Computed values

HSE run on Ba2SbF (space group R-3m) finished: calculated band gap = 1.47 eV
HSE run on WTe2 (space group R3m) finished: calculated band gap = 1.39 eV [experiment: WTe2 (Pmn21): band gap 0.07 eV (nanostructure, 1 layer, micro-focus laser ARPES at 30-40 K)]
HSE run on LaNb3O6 (space group P6322) finished: calculated band gap = 2.14 eV
HSE run on In2Hf3O9 (space group C2) finished: calculated band gap = 4.55 eV
r²SCAN run on Ni4N (space group Pm-3m) finished: calculated band gap = 0.00 eV
r²SCAN+rVV10 run on Sn3(SO4)2(SeO4)4 (space group P-3) finished: calculated band gap = 3.15 eV
HSE run on Li3Ba3Sm2ScO9 (space group C2221) (remark: 4f levels left out) finished: calculated band gap = 4.37 eV
HSE run on Li3TaPd3S4 (space group P-43m) finished: calculated band gap = 1.48 eV
G0W0 with spin-orbit coupling run on chalcopyrite Ga2AsP (space group I-42d) finished: calculated band gap = 2.06 eV [experiment: Ga2AsP (alloy, F-43m): band gap 2.0 eV (300 K)]
HSE run on RbNaLi6Si8O20 (space group C2/m) finished: calculated band gap = 6.07 eV
GGA-PBEsol run on Nb4Ge3 (space group I-43d) finished: calculated band gap = 0.00 eV
HSE run on YAgZnAs2 (space group P3m1) finished: calculated band gap = 0.92 eV
HSE run on BaGe4O9 (space group Pnc2) finished: calculated band gap = 5.12 eV
HSE run on MgZn2BeTe4 (space group Pc) finished: calculated band gap = 2.79 eV
r²SCAN+rVV10 run on Ti2SnO6 (space group I41/amd) finished: calculated band gap = 2.60 eV
HSE run on lithium tetrasilicate (space group Pbcn) finished: calculated band gap = 7.29 eV
G0W0 with spin-orbit coupling run on gallium antimonate (space group P21212) finished: calculated band gap = 3.97 eV
r²SCAN+rVV10 run on CsPa3O2N4 (space group P4/mmm) finished: calculated band gap = 1.63 eV
r²SCAN+rVV10 run on zinc-blende boron phosphide (space group F-43m) finished: calculated band gap = 1.38 eV [experiment: band gap 1.97 eV (zinc blende, single crystal, 298 K, indirect, electroluminescence)]
HSE run on Tb2Ni2O7 (space group Fd-3m) (remark: 4f levels left out) finished: calculated band gap = 1.75 eV
HSEsol run on scandium oxyorthosilicate (space group Pnnm) finished: calculated band gap = 6.52 eV
HSE run on CaSnN2 (space group R-3m) finished: calculated band gap = 2.84 eV [experiment: band gap 2.3 eV (UV-vis diffuse reflectance)]
DD-r²SCANH with spin-orbit coupling run on Mg7Zn5O12 (space group P4/mmm) finished: calculated band gap = 5.17 eV
r²SCAN run on Zr3Pd4P3 (space group Pnma) finished: calculated band gap = 0.00 eV
r²SCAN run on iron monotelluride (space group Cmme) finished: calculated band gap = 0.56 eV
GGA-PBEsol run on HfTi3C4 (space group R-3m) finished: calculated band gap = 0.00 eV
r²SCAN+rVV10 run on Cs2TlYI6 (space group P21/c) finished: calculated band gap = 3.23 eV
HSE run on Ag12Ti5SnS18 (space group P1) finished: calculated band gap = 1.49 eV
HSE run on Mg17OsS18 (space group Pmmm) finished: calculated band gap = 1.91 eV
HSE run on Bi2Ge2S5 (space group P-3m1) finished: calculated band gap = 1.06 eV
HSE run on Al5P3Te3 (space group Cc) finished: calculated band gap = 1.27 eV
r²SCAN+rVV10 run on PdPt3Sn4S4 (space group P1) finished: calculated band gap = 0.59 eV